With PBE, we obtain for the cesium lead tin bromide Cs2PbSnBr6 [P4/mmm, no. 123] an atomic volume of 42 A^3/atom.
With PBE, we obtain for TiNiCuCd [P4mm] a formation energy per atom of -0.2 eV atom⁻¹.
Calculations on the barium aluminum silicide BaAl4Si3 [P4/mmm, no. 123] with PBE yield an atomic volume of 22 A^3/atom.
With PBE, we obtain for PtCoNi6 [P4/mmm] a magnetic moment per atom of 0.7 μ_B/atom.
Calculations on Hf3ZrNb2N6 [P-3m1] with MACE-MPA-0 (machine-learned potential) yield a bulk elastic modulus of 276 GPa.
With PBEsol, we obtain for ordered Ge0.75Sn0.25 [P-4m2, no. 115] (+2% (100) biaxial strain) a DOS within ~0.2 eV of EF of 0.089 states/eV per atom.
With PBEsol, we obtain for Ti3N2P2 [P21/m, no. 11] an atomic volume of 15 A^3/atom.
Calculations on the lithium lanthanum vanadium oxide LiLaVO4 [P4/nmm, no. 129] (in the ferromagnetic phase) with PBE (remark: doubtful) yield a DOS within ~0.4 eV of EF of 0.400 states/eV per atom and a near-EF spin polarization of 80.07 %.
With PBE, we obtain for C3Si5 [P3m1, no. 156] a DOS within ~0.2 eV of EF of 0.196 states/eV per atom.
With WC, we obtain for an atomically thin sheet of GeBiSbTe4 a computed Eg^dir of 0.561 eV.
With PBEsol, we obtain for ordered Hf0.5Ti0.5O2 [C2, no. 5] (+2% (001) biaxial strain) a total energy per atom referenced to zero strain of 6.701 meV atom⁻¹ and a mean biaxial stress (tension positive) of 4.391 GPa.
With optB88-vdW, we obtain for CuBr-IV [P4/nmm, no. 129] an atomic volume of 22 A^3/atom. In experiments on CuBr (F-43m), the volume is 23.09 Å³/atom (diffraction).